Calculated properties

1. Ta2CGe (R-3m): PBEsol mass per unit volume 13.04 g/cm^3, mean nearest-neighbour (NN) spacing 2.324 Å, a-axis length 3.150 Å, ⟨d⟩ from the Ge site to its 12 NNs 2.978 Å
2. cadmium hafnium tin oxide Cd2HfSnO6 (#83): MACE-MPA-0 (machine-learned potential) K0 170 GPa
3. cesium strontium fluoride (CsSrF3) (#167): PBE ΔEf -3.42 eV/atom
4. Ge2N2O (#36): PBEsol conduction-band effective mass 0.31 m0
5. ordered Li0.5Na0.5TaO3 (#146): HSE03 calculated Eg 4.50 eV
6. niobium tungsten silicide NbWSi4 (#12), uniaxially strained by +1.5% along [010]: rev-vdW-DF2 electronic DOS in a window of about ±0.2 eV centered on the Fermi energy 0.256 states/eV per atom
7. 4H-SiC (P63mc), +1.6% uniaxial strain along [1-100]: PBE+D3 average volume per atom 10.5 Å^3/atom; vs measured: unstrained SiC (24-layer polytype, R3m): volume 10.37 Å³/atom (diffraction)
8. lead hafnium niobium oxide Pb2HfNbO6 (#99): SevenNet-l3i5 (machine-learned potential) energy relative to the P4/mmm phase 7.79 meV atom⁻¹